| Crystal | Space group | Case | observed | Theory | Remark | Result |
|---|---|---|---|---|---|---|
| MgZnSiO4 | C2/m, no. 12 | - | - | r²SCAN | - | a-axis lattice constant 10.32 Å; b-axis lattice constant 5.947 Å; lattice constant c 4.820 Å |
| LaZrPd2Sb2 | - | (11-20)-oriented film, about 9 Å thick, orientation given in the ordered crystal's axes, with cerium in place of the outermost lanthanum | - | GGA-PBEsol | - | calculated band gap 0.00 eV |
| Hf2CuAs4 | P-4m2, no. 115 | neutral Cu-site vacancy (V(Cu)), 28-atom cell, chemical potentials of the pure elements | - | PET-MAD-S 1.6 (machine-learned potential) | - | formation energy E_f 0.62 eV |
| Bi2SO6 (001) surface | C2/c, no. 15 | 15.6 Å slab | - | HSE | - | EA 2.19 eV |
| δ-AuSn | P63/mmc, no. 194 | Sn-site Y (Y(Sn)), doped with 6.25% yttrium | - | revTPSS | - | density of electronic states g(E) within roughly 0.4 eV on either side of the Fermi level 0.362 states/eV per atom |
| La2Pt4CuSi3 | C222 | As substituting for Si (5-fold site), 1 in 9 | - | SevenNet-0 (machine-learned potential) | - | substitutional energy 0.35 eV |
| NbCo4Ag | F-43m, no. 216 | neutral H in an interstitial position (H(i)), 24-atom cell, chemical potentials of the pure elements | - | GGA-PBEsol | - | formation energy E_f 0.19 eV |
| Cs2NaVF6 | R-3m, no. 166 | neutral F-site vacancy (v(F)) (site 1 of 2), 40-site supercell | - | HSE | doubtful | calculated max. energy gap near E_F 2.550 eV |
| Sn3Si5C6Ge2 | R3m, no. 160 | C-site N (N(C)) (site 3 of 6), doped with 5.56% nitrogen | - | optB88-vdW | doubtful: the cells may differ in a second way, such as a distortion that only some of them made, so their differences needn't come from the stated change | density of electronic states g(E) within roughly 0.4 eV on either side of the Fermi level 0.151 states/eV per atom |
| Ge2Si2C (100) surface | Imm2, no. 44 | 5.4 Å slab | - | r²SCAN | doubtful: the cells may differ in a second way, such as a distortion that only some of them made, so their differences needn't come from the stated change | vertical distance between the film's topmost and bottommost nuclei 4.865 Å |
| Cu8In3Sn | Cm, no. 8 | - | - | GGA-PBEsol | - | a-axis lattice constant 8.652 Å; b-axis lattice constant 4.995 Å; lattice constant c 8.589 Å |
| Y5NiAu4 | P4/mmm | - | - | HISS | - | calculated band gap 0.00 eV |
| CaF2 | Pnma, no. 62 | - | CaF2 (Fm-3m): volume 13.59 Å³/atom (298 K, diffraction) | N12 | - | volume per atom 12.1 Å³ per atom |
| SrCu | P63/mmc, no. 194 | Cu-site Zn (Zn(Cu)) (site 2 of 2), on 1 of 16 sublattice sites | - | r2SCAN+rVV10 | doubtful | density of electronic states g(E) within roughly 0.4 eV on either side of the Fermi level 0.597 states/eV per atom |
| Ru2CoPtAl4 | Cmmm, no. 65 | neutral Pt on the Ru site (Pt(Ru)), 32-site supercell | - | r2SCAN+rVV10 | - | density of electronic states g(E) within roughly 0.4 eV on either side of the Fermi level 0.266 states/eV per atom; degree of spin polarisation around E_F 5.11 %; total spin moment per cell 2.287 μ_B; largest on-site spin moment 1.038 μ_B |
| YScNi2Zn (010) surface | Imm2, no. 44 | 10.4 Å slab | - | HSE | - | work function Φ 3.47 eV |
| TiRh3 | Pm-3m, no. 221 | - | - | HSEsol | - | density of electronic states g(E) within roughly 0.4 eV on either side of the Fermi level 0.569 states/eV per atom |
| Nb3N2 | R-3c, no. 167 | - | - | GGA-PBEsol | - | lowest q = 0 optical phonon frequency ν_opt (minus sign if imaginary) 170.8 cm-1 |
| Sr2Pd3InGe4 | C222 | Sb substituting for Ge (site 2 of 3), 1 in 12 | - | HSE | - | density of electronic states g(E) within roughly 0.4 eV on either side of the Fermi level 0.350 states/eV per atom |
| Ge3Si3C2 | Pmm2, no. 25 | neutral Si-site vacancy (V(Si)) (site 1 of 3), 32-atom cell, chemical potentials of the pure elements | - | BLYP | doubtful: it includes the strain energy of another functional's geometry | formation energy E_f -0.51 eV |
| SrZn3Ga2 | P6/mmm, no. 191 | neutral Zn on the Ga site (Zn(Ga)), 36-atom cell, chemical potentials of the pure elements | - | optPBE-vdW | doubtful: it includes the strain energy of another functional's geometry | formation energy E_f -0.14 eV |
| Pt5PdTe9S3 | Cm, no. 8 | - | - | r2SCAN+D3(BJ) | - | formation enthalpy -0.38 eV atom⁻¹ |
| Pt2NiGa | P4/mmm, no. 123 | neutral Pt on the Ga site (Pt(Ga)), 32-site supercell | - | r²SCAN | - | density of electronic states g(E) within roughly 0.4 eV on either side of the Fermi level 0.646 states/eV per atom; degree of spin polarisation around E_F -46.68 %; total spin moment per cell 8.35 μ_B; largest on-site spin moment 0.770 μ_B |
| PtAu3In2 | C2/m | (100) surface, 6.3 Å film | - | r2SCAN+SOC | - | density of electronic states g(E) within roughly 0.2 eV on either side of the Fermi level 0.310 states/eV per atom |